Calculated properties

When monoclinic GeO6Si2 (space group C2) is calculated with r²SCAN, the mass per unit volume is 3.21 g cm⁻³, the energy relative to the most stable decomposition products is 29 meV per atom and the crystal binding energy relative to isolated atoms is 5.95 eV/atom. When cubic BSc3Tl (space group Pm-3m) is calculated with r²SCAN, the atomic volume is 20 Å³ per atom. As measured, it has a volume of 18.47 Å³/atom (diffraction). We ran time-dependent LDA on cubic perovskite rubidium magnesium chloride and found that its main peak position of the TDDFT energy-loss function is 22.2 eV. We ran r²SCAN on rhombohedral As2BeK4 (space group R-3m) and found that its atomic volume is 34 Å³ per atom. In the lab, it shows a volume of 34.33 Å³/atom (diffraction). We ran r2SCAN, of the electrons alone, at long wavelengths on trigonal AgBi2O4Rb (space group P-3m1) and found that its real part of the refractive index is 2.342 and its double refraction is 0.390. We ran HSE on rhombohedral LuNaTe2 (space group R-3m) and found that its calculated band-gap energy is 1.9 eV. When cubic GeTe (space group Fm-3m) is calculated with HSE, the calculated smallest valence-to-conduction band separation at the same k-point is 0.47 eV. When orthorhombic Ca2LiPd2 (space group Immm) is calculated with r²SCAN, the bulk resistivity at room temperature is 7 μΩ cm.